Simulation summary

## SnO2 (P6_222)
rigid-ion Morse (force field) results
V/N: 24.0 Å3/atom
observed: SnO2 (P42/mnm): volume 11.92 Å³/atom (diffraction)